First-principles data

Within PBE, ordered Ge0.25Si0.75 [No. 160] (at 1 GPa) is found to have a dilatation ΔV/V of -1.185 %.

MgTe (magnesium telluride) [No. 225] was studied in PBEsol, where its volume per atom equals 25.7 Å³/atom. In experiments on MgTe (P63mc), the volume is 32.42 Å³/atom (diffraction).

Within PBE, Zr2TiSnS8 [No. 12] is found to have a minimum distance from Ti to its nearest neighbors of 2.460 Å and a d_max from Ti to its first coordination shell of 2.471 Å.

Within r2SCAN, Ti3Al3C5 [No. 194] is found to have a volume per atom of 10.6 Å³/atom.

Within PBE0, BiVC2 [P63mc] is found to have a calculated min. direct gap of 1.448 eV.

Pd2MnNiO4 [No. 12] was studied in PBE, where its average nearest-neighbor distance at the 6-coordinate Mn site equals 1.941 Å.

Within PBEsol, Zr3Mn8Si [No. 156] (-1.2% uniaxial strain along [0001]) is found to have a cell parameter a of 4.796 Å, a lattice constant c of 7.835 Å, a density of 7.886 g/cm^3, a mean nearest-neighbor separation of 2.473 Å, a minimum distance from Zr to its nearest neighbors of 2.712 Å and a d_max from Zr to its first coordination shell of 2.982 Å.

HgGeAsBi [No. 160] was studied in PBE, where its volume per atom equals 31.7 Å³/atom.